{"formula": "TiS2", "sg": "Cm", "xc": "SCAN+rVV10", "average volume per atom [Å³/atom]": 19.3, "observed": "TiS2 (C2/m): volume 39.12 Å³/atom (diffraction)"}
{"formula": "ordered In₀.₂₅Ga₀.₅Al₀.₂₅As", "sg": "P4̄m2, No. 115", "xc": "LDA", "average volume per atom [Å³/atom]": 23.5}
{"formula": "SbTeSe", "sg": "P1̄, No. 2", "xc": "vdW-DF3-opt2", "average volume per atom [Å³/atom]": 29.9}
{"formula": "Pd₃PtAg₂S₆", "sg": "P3̄m1, No. 164", "xc": "r2SCAN+SOC", "average volume per atom [Å³/atom]": 18.6}